Formula	Symmetry	Case	lab value	Functional	Result
CoAl	R-3m, rhombohedral	uniaxially strained by -0.75% along [11-20]	-	DFT-PBE	DOS within ~0.2 eV of EF 0.872 states/eV per atom; mean carrier speed at the Fermi energy 3.516 10⁵ m/s; DOS spin polarization near EF -29.01 %; maximum local spin moment 0.676 μ_B
stannite Cu2MnSnS4	I-42m	-	ordered moment = 4.28 μB (for Mn, at 2 K, by neutron diffraction, on a single crystal)	DFT-PBE	DOS within ~0.2 eV of EF 0.146 states/eV per atom; DOS spin polarization near EF 20.78 %; maximum local spin moment 3.917 μ_B
Ga-I	-	(001)-plane biaxial strain: -3.6%, cell clamped out of plane	-	RPBE+D3	DOS within ~0.2 eV of EF 0.198 states/eV per atom; ΔE vs. the undeformed cell 25.42 meV per atom; average in-plane stress (tensile positive) -5.717 GPa
ordered Zr0.5Ti0.5N	P4/mmm, tetragonal	biaxial ε∥ = +1.5%, (100) plane	-	DFT-r2SCAN	DOS within ~0.2 eV of EF 0.427 states/eV per atom; mean carrier speed at the Fermi energy 7.152 10⁵ m/s; ΔE vs. the undeformed cell 8.275 meV per atom; average in-plane stress (tensile positive) 7.888 GPa